Computed values

We ran DFT (PBE) on Ba2MgB6O12 [R-3] and found that its lattice parameter a is 7.151 Å and its lattice constant c is 17.07 Å. Experimentally, it has a = 7.094, c = 16.721 Å (single crystal, single-crystal X-ray diffraction). When a neutral O vacancy (site 2 of 4) in Mg4HfTiO8 [P2221] (28-atom cell, from the pure elements) is calculated with SevenNet-0+D3(BJ) (machine-learned potential), the E_form is 7.1 eV. When a S_{N} center (next to 3 Mo and 3 W) in WMo3N4 [P-6m2] (dopant: S, 25%) is calculated with DFT (PBE), the N(E) within ~0.4 eV of EF is 0.556 states/eV per atom. We ran DFT (PBE) on Ti2N2O (010) [Cmc2_1] (thickness t = 9.1 Å) and found that its E_vac − E_CBM is 2.8 eV. We ran DFT (PBEsol) on W2MoSi6 (100) [C2/m] (thickness t = 11.8 Å) and found that its electron work function is 4.9 eV. We ran DFT-LDA on GaAlN2 (11-20) [P3m1] (thickness t = 7.9 Å) and found that its ionization energy is 6.0 eV. We ran rev-vdW-DF2 on a nanosheet of Sn2WCrS8 [Pmm2] (number of layers: 1) and found that its cleavage energy is 0.8 J m-2. When a V_{Pb}^0 center in HPbOBr [Pnma] (relative to the pure elements, supercell of 32 atoms) is calculated with PET-OMat-S (machine-learned potential), the E_form is 4.2 eV. When a Ru_{Ta}^0 center in TaNbRu6 [P4/mmm] (calculated in a cell of 32 atoms) is calculated with BLYP, the N(E) within ~0.4 eV of EF is 1.023 states/eV per atom. When NaGeI3 [P2_1/m] is calculated with DFT-LDA, the calculated bandgap energy is 1.7 eV. When a nanosheet of W2Mo2S5Se3 [Cm] (number of layers: 1) is calculated with PET-MAD-S 1.6+D3(BJ) (machine-learned potential), the formation energy from the elements is -0.8 eV atom⁻¹. When bcc vanadium metal (110) (thickness t = 12.6 Å) is calculated with DFT (PBE), the N(E) within ~0.2 eV of EF is 1.631 states/eV per atom. When rock-salt magnesium monosulfide is calculated with r2SCAN meta-GGA, the calculated Eg^dir is 4.519 eV. When Ga substituting for Si (9-fold site) in HfReSi [P-62m] (16.7% Ga) is calculated with DFT (PBEsol), the N(E) within ~0.4 eV of EF is 0.410 states/eV per atom. We ran DFT (PBE) on a (010) film of Ba2GeSi (about 8 Å thick (on the ordered crystal's own axes), with Pb for the outermost Si) and found that its electron work function is 3.1 eV. When a v_{Te}^0 center (next to 2 Ga and 1 V) in GaVTe4 [P2/m] (calculated in a cell of 24 atoms) is calculated with r2SCAN meta-GGA, the N(E) within ~0.4 eV of EF is 0.405 states/eV per atom, the spin polarization near the Fermi level is -4.22 %, the cell spin magnetic moment is 0.109 Bohr magnetons and the maximum local spin moment is 1.703 Bohr magnetons.